crystal	space group	system	functional	remark	result	experiment
HgZr2Mo	P4/mmm	-	PBEsol	-	density of states within about 0.2 eV of the Fermi level 0.787 states/eV per atom; mean Fermi velocity 3.824 10⁵ m/s	-
Au3Cd	I4/mmm	+2% uniaxial strain along [110]	LDA	-	density of states within about 0.2 eV of the Fermi level 0.297 states/eV per atom; mean Fermi velocity 12.86 10⁵ m/s; energy relative to the unstrained cell 1.655 meV/atom; uniaxial stress, positive in tension 1.365 GPa	-
Fe-Pt compound Fe3Pt2	P63/mmc	-	PBEsol	-	density of states within about 0.2 eV of the Fermi level 0.974 states/eV per atom; spin polarisation near the Fermi level -80.95 %; largest spin moment on one atom 3.158 μB	-
Pt-Pd-Tl compound PtPd2Tl	P4/mmm	-	optB88-vdW	-	density of states within about 0.2 eV of the Fermi level 0.865 states/eV per atom; mean Fermi velocity 3.317 10⁵ m/s; shear modulus (Hill average) 33.30 GPa; Young's modulus (Hill average) 92.71 GPa; elastic constant C11 169.1 GPa; elastic constant C12 127.0 GPa	-
rock-salt NbC	Fm-3m	+1.12% shear strain between [110] and [001]	r2SCAN	doubtful: the differences between the cells may be largely numerical noise or rounding	density of states within about 0.2 eV of the Fermi level 0.353 states/eV per atom; mean Fermi velocity 8.396 10⁵ m/s	-
Mg-Hf-Ti compound Mg2Hf2Ti	I4/mmm	-	r2SCAN	-	density of states within about 0.2 eV of the Fermi level 0.691 states/eV per atom	-
D03-ordered triiron aluminide	-	-	WC	-	density of states within about 0.2 eV of the Fermi level 0.842 states/eV per atom; mean Fermi velocity 2.613 10⁵ m/s; spin polarisation near the Fermi level -47.95 %; largest spin moment on one atom 2.328 μB	ordered moment = 1.46 μB (D03, for Fe, 298 K, A site, neutron diffraction)
nickel tin silicide Ni4SnSi3	Cmm2	-	HSE06	-	density of states within about 0.2 eV of the Fermi level 0.227 states/eV per atom	-
lanthanum yttrium bismuth telluride La2YBiTe2	Imm2	+2.4% strain along [001], no Poisson relaxation	HSE12	-	density of states within about 0.2 eV of the Fermi level 0.415 states/eV per atom; energy relative to the unstrained cell 5.595 meV/atom; uniaxial stress, positive in tension 2.196 GPa	-
Y4HfAu5	P4/mmm	-	PBEsol	doubtful	density of states within about 0.2 eV of the Fermi level 0.798 states/eV per atom	-
thulium copper germanide TmCuGe	P63mc	-2.4% axial strain in the [11-20] direction	PBEsol	-	density of states within about 0.2 eV of the Fermi level 2.851 states/eV per atom; spin polarisation near the Fermi level -85.15 %; largest spin moment on one atom 1.456 μB; energy relative to the unstrained cell 4.394 meV/atom; uniaxial stress, positive in tension -3.206 GPa	-
Ca2La2Pd2CuAg	Cm	pressure: 1 GPa	MS-B86bl	-	density of states within about 0.2 eV of the Fermi level 0.666 states/eV per atom	-
Nb-Ru-Ga compound Nb3Ru3Ga2	R3m	at the lattice parameters of V3Ru3Ga2	r2SCAN-L	-	density of states within about 0.2 eV of the Fermi level 0.689 states/eV per atom	-
tantalum titanium selenide TaTi2Se6	C2/m	-	PBEsol	-	density of states within about 0.2 eV of the Fermi level 0.432 states/eV per atom	-
Mg2Y6N	Fm-3m	-0.8% biaxial strain in the (001) plane	TASK	-	density of states within about 0.2 eV of the Fermi level 0.538 states/eV per atom	-
Ba2AgAu4Sb3	P-4m2	+2.25% uniaxial strain along [110]	MVS	-	density of states within about 0.2 eV of the Fermi level 0.258 states/eV per atom	-
Ta-Ir-Co-Cu compound TaIrCoCu	F-43m	-	PBEsol+SOC	-	density of states within about 0.2 eV of the Fermi level 0.354 states/eV per atom	-
Hg-Al compound Hg2Al3	P-3m1	-	optB86b-vdW	-	density of states within about 0.2 eV of the Fermi level 0.362 states/eV per atom	-
calcium yttrium cobalt silicide CaYCo2Si	Imm2	-	r2SCAN	-	density of states within about 0.2 eV of the Fermi level 0.521 states/eV per atom; shear modulus (Hill average) 35.43 GPa; Young's modulus (Hill average) 92.59 GPa; Poisson's ratio (Hill average) 0.307; longitudinal speed of sound in a polycrystal 5.004 km/s; transverse speed of sound in a polycrystal 2.642 km/s	-
TaMo2Se2Te4	P3m1	-	HSE06	-	density of states within about 0.2 eV of the Fermi level 0.366 states/eV per atom	-
Fe-Co-Pd compound FeCo3Pd3	Imm2	-	r2SCAN	doubtful: it relaxed to a cell whose proportions differ from the given one's by over 8%	density of states within about 0.2 eV of the Fermi level 0.704 states/eV per atom; spin polarisation near the Fermi level -64.69 %; largest spin moment on one atom 3.185 μB	-
W-Rh compound WRh3	Pm-3m	-	HSEsol	-	density of states within about 0.2 eV of the Fermi level 0.496 states/eV per atom; mean Fermi velocity 5.163 10⁵ m/s; shear modulus (Hill average) 184.8 GPa; Young's modulus (Hill average) 471.2 GPa; energy relative to the P63/mmc structure 51.40 meV/atom; Poisson's ratio (Hill average) 0.275	-
CoMo2Ru3	P-6m2	on the lattice of WMo2Ru3	TASK	-	density of states within about 0.2 eV of the Fermi level 0.872 states/eV per atom; spin polarisation near the Fermi level -19.09 %; largest spin moment on one atom 2.117 μB	-
Zr3NiGe2Si2	Pmm2	-	PBEsol	-	density of states within about 0.2 eV of the Fermi level 0.389 states/eV per atom	-
strontium lanthanum ruthenium silicide SrLaRu2Si2	P4mm	-	r2SCAN	-	density of states within about 0.2 eV of the Fermi level 0.620 states/eV per atom	-
MgCu2-type ScNi2	-	-	HSEsol	-	density of states within about 0.2 eV of the Fermi level 0.433 states/eV per atom	-
Fe-Pt compound FePt3	I4/mmm	+1.5% isotropic strain within the (001) plane	HSE06	-	density of states within about 0.2 eV of the Fermi level 0.571 states/eV per atom; spin polarisation near the Fermi level -39.23 %; largest spin moment on one atom 3.740 μB	unstrained FePt3 (Pm-3m): ordered moment = 3.3 μB (for Fe, neutron diffraction)
Sc2OsAg	P4/mmm	-	PBEsol+SOC	-	density of states within about 0.2 eV of the Fermi level 0.491 states/eV per atom	-
bcc aluminium	-	-	OFR2	-	density of states within about 0.2 eV of the Fermi level 0.411 states/eV per atom; mean Fermi velocity 15.97 10⁵ m/s	-
HgCuBrI	P3m1	-	r2SCAN	-	density of states within about 0.2 eV of the Fermi level 0.945 states/eV per atom; mean Fermi velocity 1.982 10⁵ m/s	-
Pt-Cu compound Pt7Cu	Fm-3m	-	WC	-	density of states within about 0.2 eV of the Fermi level 1.218 states/eV per atom	-
lanthanum pentanickel	P6/mmm	at the lattice parameters of PuNi5	r2SCAN	-	density of states within about 0.2 eV of the Fermi level 0.666 states/eV per atom; spin polarisation near the Fermi level -55.76 %; largest spin moment on one atom 0.463 μB	-